Simulation summary

Crystal & Symmetry & System & Theory & Remark & Result & expt. \\
\hline
AgScSe$_{2}$ & P3m1 & - & PET-OMAD-S+D3(BJ) (machine-learned potential) & - & G$_{H}$ 12.43 GPa; modulus of elasticity (Hill average) 35.25 GPa; C$_{11}$ 92.05 GPa; C$_{12}$ 50.78 GPa; C$_{13}$ 62.91 GPa; C$_{33}$ 115.8 GPa & - \\
Y$_{2}$Al$_{3}$Si$_{2}$ & C2/m & biaxially strained by -1.2% in the (100) plane & GGA-PBEsol & - & atomic volume 18.3 Å³ per atom & unstrained Y2Al3Si2 (C2/m): volume = 19.11 Å³/atom (293 K, diffraction) \\
PbGe$_{7}$SeTe$_{7}$ & Cm & uniaxial [100] strain of -4.5%, laterally clamped & GGA-PBEsol & - & E$_{strain}$ 10.30 meV per atom; applied uniaxial stress (σ > 0 for tension) -2.843 GPa & - \\
Ca$_{3}$AsBrCl$_{2}$ & P4/mmm & - & PET-MAD-S 1.6+D3(BJ) (machine-learned potential) & - & formation energy per atom -2.31 eV atom⁻¹ & - \\
FeCoSi & Pnma & under 7.5 GPa pressure & HSE & doubtful: the cells may be in different spin or electronic states, so their differences needn't come from the stated change & net magnetization 1.12 μB per atom & - \\
TaW$_{5}$Mo & Fmm2 & (001) biaxial strain, ε$_{∥}$ = -4.5%, ε$_{⊥}$ = 0 & GGA-PBEsol & - & DOS within ~0.2 eV of E$_{F}$ 0.423 states/eV per atom; E$_{strain}$ 157.9 meV per atom; mean in-plane normal stress in the tension-positive convention -39.62 GPa & - \\
ZnHg$_{2}$SSe$_{2}$ & P3m1 & under 1.5 GPa pressure & PBEsol+D3(BJ) & - & calculated E$_{g}$ 0.00 eV & - \\
NbMo$_{2}$S$_{3}$Te$_{2}$Se & Cm & - & r2SCAN+D3(BJ) & - & mass per unit volume 6.165 g/cm3; mean nearest-neighbor separation 2.485 Å; a 13.17 Å; unit-cell parameter b 3.379 Å; length of lattice vector c 10.18 Å; interaxial angle β in the conventional cell 121.8 degrees & - \\
ScSb$_{3}$Se$_{4}$Te$_{2}$ & - & isolated sheet, +1% in-plane uniaxial strain perpendicular to the shortest lattice vector & HSE & doubtful & E$_{vac}$ − E$_{VBM}$ 6.00 eV & - \\
Tl$_{2}$PBi & I-42d & - & rMS-RPBEl & - & calculated E$_{g}$ 0.00 eV & - \\
ScPd$_{6}$Sb & P4/mmm & - & SevenNet-l3i5 (machine-learned potential) & - & C$_{44}$ 59.21 GPa; Poisson's ratio (Hill) 0.377; polycrystalline P-wave velocity 4.562 km s⁻¹; isotropic aggregate V$_{S}$ 2.025 km s⁻¹; Debye characteristic temperature from elastic data 267.5 K & - \\
Tl$_{2}$GeI$_{4}$ & I4/mmm & - & GGA-PBEsol & - & atomic volume 39.4 Å³ per atom & - \\
Ta$_{6}$Ni$_{7}$ & R-3m & - & HSE & - & calculated E$_{g}$ 0.00 eV & - \\
C$_{12}$H$_{12}$Br$_{4}$CuN$_{2}$ & P-1 & under 4 GPa pressure & r²SCAN & - & DOS within ~0.4 eV of E$_{F}$ 0.080 states/eV per atom & - \\
MnFe$_{4}$Pd$_{2}$Ni & P4/mmm & +2.4% axial strain in the [100] direction & GGA-PBEsol & - & optical reflectance for 589 nm light 63.69 %; RI at 589 nm 2.986; RI at 193 nm 1.052 & - \\
Cu3Ga & Fm-3m & on the lattice of Co3Ga & GGA-PBEsol & - & C$_{44}$ 143.2 GPa; Poisson's ratio (Hill) 0.409 & - \\